Crystal & Space group & System & Functional & Remark & Result & measured \\
\hline
NbVO4 & Cmmm & +1.5% biaxial strain in the (001) plane & PBEsol & not the ground state & total magnetic moment per atom 0.00 μB/atom & - \\
Re$_3$B & Cmcm & +2% uniaxial strain along [010] & PET-OMat-S (machine-learned potential) & - & cell volume per atom 12.7 Å^3/atom & unstrained Re3B (Cmcm): volume 12.21 Å³/atom (diffraction) \\
CO$_2$ (carbon dioxide) & P6$_3$/mmc & - & HSE06 & - & calculated direct gap E$_g$,dir 5.879 eV & - \\
ordered Zr$_{0.25}$Hf$_{0.5}$Ti$_{0.25}$S$_2$ & C222 & +3% uniaxial strain along [001] & PBE & - & energy difference ΔE with respect to the unstrained lattice 5.192 meV/atom; uniaxial stress σ (positive in tension) 2.437 GPa & - \\
MoGePt & I4mm & - & LAK & doubtful & density of electronic states g(E) within roughly 0.2 eV on either side of the Fermi level 0.191 states/eV per atom & - \\
ordered CuCl$_{0.5}$I$_{0.5}$ & R$\bar{3}$m & - & GFN1-xTB (tight binding) & - & bulk modulus B 74 GPa & - \\
AgLiTa2S6 & Cmmm & at 4.5 GPa & PBEsol & - & density of electronic states g(E) within roughly 0.2 eV on either side of the Fermi level 0.193 states/eV per atom & - \\
MgVPBr & P4/mmm & - & revPBE & - & total magnetic moment per atom 0.00 μB/atom & - \\
WNb$_2$VO$_8$ & Pm & -3% uniaxial strain along [100] & PET-OMat-S (machine-learned potential) & doubtful: it relaxed to a cell whose proportions differ from the given one's by over 8% & cell volume per atom 11.9 Å^3/atom & - \\
RbYS$_2$ & R$\bar{3}$m & +1% biaxial strain in the (11-20) plane & PBE & - & strain along the (11$\bar{2}$0) plane normal -0.521 % & - \\
SnPb2CGe2 & I-4m2 & - & PET-OMat-S (machine-learned potential) & without LO-TO splitting & highest phonon wavenumber at q = 0 (without LO–TO splitting) 394 cm-1 & - \\
ilmenite-type zinc metastannate & R$\bar{3}$ & - & PET-MAD-S 1.6 (machine-learned potential) & - & cell volume per atom 11.4 Å^3/atom & - \\
ordered ScIn$_{0.5}$Ga$_{0.5}$O$_3$ & R3 & - & r²SCAN & - & a-axis length 5.287 Å; c lattice constant 14.17 Å; calculated density 5.380 g/cm3; average nearest-neighbor distance 2.021 Å; smallest first-neighbour distance of gallium 1.960 Å; longest center-to-vertex distance in the Ga coordination polyhedron 2.088 Å & - \\
Ta$_2$MoZn & Fm$\bar{3}$m & - & r²SCAN & without LO-TO splitting & highest phonon wavenumber at q = 0 (without LO–TO splitting) 213 cm-1 & - \\
SnSe (tin selenide) & P6$_3$/mmc & - & LDA & - & cell volume per atom 26.0 Å^3/atom & SnSe (Fm-3m): volume 27.27 Å³/atom (diffraction) \\
SrSi$_2$ (strontium disilicide) & P6/mmm & - & PBEsol & without LO-TO splitting & highest phonon wavenumber at q = 0 (without LO–TO splitting) 417 cm-1 & - \\
ordered Ta$_{0.2}$Nb$_{0.8}$P & C2/m & - & optB86b-vdW & - & density of electronic states g(E) within roughly 0.2 eV on either side of the Fermi level 0.616 states/eV per atom & - \\
ordered Hf$_{0.5}$Zr$_{0.5}$NF & P$\bar{4}$m2 & - & PBEsol & - & cell volume per atom 11.2 Å^3/atom & - \\
Al$_2$PI & P$\bar{6}$m2 & on the lattice of Al2PBr & rev-vdW-DF2 & - & average nearest-neighbor distance 2.480 Å; average first-shell bond length around the I site 2.633 Å & - \\
CdMnTe$_2$ & P4/mmm & - & HSE06 & not the ground state & largest single-site spin moment (m$_{max}$) 4.560 Bohr magnetons & - \\
ordered In$_{1.5}$Ga$_{1.5}$N$_2$As & Cm & +1% biaxial strain in the (001) plane & PET-OMat-S (machine-learned potential) & - & cell volume per atom 17.7 Å^3/atom & - \\
Mg$_3$FeSi$_2$O$_8$ & Pmc2$_1$ & +0.75% uniaxial strain along [010] & PBEsol & doubtful: the gap is so narrow that the bands may be inverted & electron effective mass m* 3.91 m_e & - \\
CdSeO$_3$ (cadmium selenite) & Pnma & +1.6% biaxial strain in the (010) plane & PBE & - & energy difference ΔE with respect to the unstrained lattice 2.275 meV/atom; half-trace of the in-plane stress tensor (compression negative) 1.548 GPa & - \\
cubic Laves phase LaNi$_2$ & - & +1% biaxial strain in the (111) plane & PBE & without LO-TO splitting & highest phonon wavenumber at q = 0 (without LO–TO splitting) 205 cm-1 & - \\
AlBNP & Pmm2 & - & PW91 & - & calculated bandgap energy 0.00 eV & - \\
CuNiSeTe & R3m & - & PBEsol & - & a-axis length 3.650 Å; c lattice constant 17.76 Å; calculated density 7.994 g/cm3; average nearest-neighbor distance 2.511 Å; smallest first-neighbour distance of selenium 2.462 Å; longest center-to-vertex distance in the Se coordination polyhedron 2.540 Å & - \\
Fe$_5$CdO$_8$ & F$\bar{4}$3m & at 3 GPa & PBE & - & density of electronic states g(E) within roughly 0.4 eV on either side of the Fermi level 0.557 states/eV per atom; spin polarization P close to the Fermi level -37.19 %; largest single-site spin moment (m$_{max}$) 3.817 Bohr magnetons & - \\
MnPbO$_3$ & R$\bar{3}$c & at 2.5 GPa & r²SCAN & - & density of electronic states g(E) within roughly 0.2 eV on either side of the Fermi level 0.258 states/eV per atom; spin polarization P close to the Fermi level 84.38 %; largest single-site spin moment (m$_{max}$) 3.013 Bohr magnetons & - \\
ordered LiTa$_{0.5}$Nb$_{0.5}$O$_3$ & R$\bar{3}$ & - & PBE+U & - & cell volume per atom 10.9 Å^3/atom & - \\
Na$_2$Mn$_2$O$_3$ & P4$_3$2$_1$2 & - & PBE+U & - & largest single-site spin moment (m$_{max}$) 4.500 Bohr magnetons & - \\
HfZrO4 & Cmmm & - & GW (G₀W₀@PBE) & - & calculated direct gap E$_g$,dir 5.286 eV & - \\
Gd$_3$Mn$_2$Ge$_3$ & Cmcm & - & PBE+U & - & cell volume per atom 21.1 Å^3/atom & - \\